Simulation summary

When monoclinic ordered PdSe1.5S0.5 in P21, No. 4 (-0.5% uniaxial strain along [010]) is calculated with LDA (remark: doubtful), the mean density of states in a window of roughly ±0.4 eV centred on EF is 0.225 states/eV per atom. When cubic ordered Ba0.75Sr0.25Te in Pm-3m, No. 221 (+2% uniaxial strain along [110]) is calculated with PBEsol, the total (electronic + ionic) dielectric constant is 13. When orthorhombic W2Mo in Fmmm, No. 69 (+1.5% uniaxial strain along [100]) is calculated with PBEsol, the mean density of states in a window of roughly ±0.2 eV centred on EF is 0.528 states/eV per atom. We ran GFN1-xTB (tight binding) on monoclinic ordered Al0.25Ga0.75N in Cm, No. 8 (+1.5% shear strain between [001] and [010]) and found that its strain energy Es is 0.487 meV per atom and its shearing stress is 0.818 GPa. We ran SevenNet-l3i5 (machine-learned potential) on monoclinic scandium aluminate in Cm, No. 8 and found that its lowest optical phonon frequency at Γ (imaginary shown as negative) is 43.92 cm⁻¹. When Sn3SiS8 in P-3m1 (on the lattice of Sn3SiSe8) is calculated with PBE+D3(BJ), the average electron effective mass is 0.22 m_0. Experimentally, MnAl (phase not stated) has a formation enthalpy of -43.4 kJ/mol, or -0.225 eV/atom. We ran r2SCAN+rVV10 on tau-manganese aluminum in P4/mmm, No. 123 and found that its E_f is -0.3 eV atom⁻¹. In experiments on unstrained NaTaO3 (orthorhombic, Pnma), the band gap is 4.1 eV (direct). We ran vdW-DF-C09 on cubic perovskite sodium tantalate (+4.5% shear strain between [110] and [001]) and found that its computed band gap Eg is 2.1 eV. We ran PBE0@PBE on cubic PbCaZrHfO6 in F-43m, No. 216 and found that its computed smallest direct gap is 5.261 eV. We ran vdW-DF-cx on VNbO4 in Cmmm (+3% biaxial strain in the (010) plane) and found that its computed band gap Eg is 0.0 eV. We ran r2SCAN+D3(BJ) on monoclinic In6TeSe2S3 in Cm, No. 8 (-3.6% uniaxial strain along [100], other dimensions held) (remark: doubtful: it includes the strain energy of another functional's geometry) and found that its strain energy Es is 8.547 meV per atom. We ran RPBE on rhombohedral Co3Au3Sn2 in R3m, No. 160 and found that its computed band gap Eg is 0.0 eV. When InAlSb2 in P-4m2 (+3% shear strain between [001] and [110]) is calculated with PET-MAD-S 1.6 (machine-learned potential), the strain energy Es is 2.532 meV per atom and the shearing stress is 0.863 GPa. When Sr3Zr3In2N2 in P-4m2 (+2.4% biaxial strain in the (001) plane, other dimensions held) is calculated with PBE, the mean density of states in a window of roughly ±0.2 eV centred on EF is 0.633 states/eV per atom. When trigonal AgCuCl2 in P3m1, No. 156 (+3.6% biaxial strain in the (0001) plane, other dimensions held) is calculated with LDA, the strain energy Es is 14.28 meV per atom and the mean in-plane normal stress in the tension-positive convention is 3.124 GPa. When a two-dimensional (2D) nanosheet of lanthanum diiodide (+0.8% biaxial strain in its plane) is calculated with PW91, the mean density of states in a window of roughly ±0.2 eV centred on EF is 0.431 states/eV per atom, the strain energy Es is 1.618 meV per atom and the average in-plane stress (tensile positive) is 0.468 N/m. We ran PBE on rhombohedral MgPbSe2 in R3m, No. 160 and found that its average electron effective mass is 0.51 m_0. We ran MACE-MPA-0 (machine-learned potential) on orthorhombic Pd2Au2In3Sn in Amm2, No. 38 and found that its lowest optical phonon frequency at Γ (imaginary shown as negative) is 27.15 cm⁻¹. Measurements on SiC (24-layer polytype, R3m) find a volume of 10.37 Å³/atom (diffraction). When hexagonal silicon carbide in P-6m2, No. 187 is calculated with PBEsol, the average volume per atom is 9 Å^3/atom. Measurements on unstrained Sb2SeTe2 (R-3m) find a volume of 30.32 Å³/atom (302 K, diffraction). When rhombohedral Sb2SeTe2 in R3m, No. 160 (+1.6% biaxial strain in the (0001) plane) is calculated with PBE+D4, the average volume per atom is 30 Å^3/atom. When orthorhombic NbTiSi4 in F222, No. 22 (at 2.5 GPa) is calculated with PBE, the average volume per atom is 14 Å^3/atom. We ran SevenNet-0 (machine-learned potential) on monoclinic Sr2ZrNbO6 in C2/m, No. 12 and found that its average volume per atom is 14 Å^3/atom. We ran PET-OMat-S (machine-learned potential) on orthorhombic InGa2AuSb4 in Pmm2, No. 25 (remark: without LO-TO splitting) and found that its highest-frequency Γ mode without LO–TO splitting is 203 cm⁻¹. When trigonal Zr3V2S2Se8 in P3m1, No. 156 is calculated with vdW-DF-cx, the magnetic moment per atom is 0.1 Bohr magnetons per atom. We ran r2SCAN on a two-dimensional (2D) nanosheet of HfSeO (+0.5% biaxial strain in its plane) and found that its lowest optical phonon frequency at Γ (imaginary shown as negative) is 129.9 cm⁻¹. When rhombohedral Hf8C5 in R-3m, No. 166 (+1% biaxial strain in the (0001) plane) is calculated with r2SCAN, the average volume per atom is 15 Å^3/atom. We ran MS2 on triclinic ordered Sc0.25In0.25Al0.5N in P1, No. 1 (P1 order with 56% unlike pairs) and found that its computed band gap Eg is 2.3 eV. When c-zirconium(IV) nitride is calculated with WC, the average electron effective mass is 0.35 m_0. When Ni (Fm-3m) at ambient pressure is measured, the volume is 10.94 Å³/atom (diffraction). We ran LDA on bcc nickel (at 4.5 GPa) and found that its average volume per atom is 10 Å^3/atom. When orthorhombic MoFeB in Fmmm, No. 69 is calculated with PBE, the cell parameter a is 4.546 angstrom, the lattice constant b is 7.486 angstrom, the c is 7.654 angstrom, the theoretical density is 8.293 g/cm³ and the mean nearest-neighbor separation is 2.275 angstrom. We ran WC on Mg2CrB6 in P6/mmm and found that its degree of spin polarisation around EF is 51.71 % and its largest atomic spin magnetic moment is 1.306 μB. We ran PBEsol on hexagonal ScTaMn4 in P-6m2, No. 187 (+0.8% biaxial strain in the (0001) plane) and found that its average volume per atom is 13 Å^3/atom.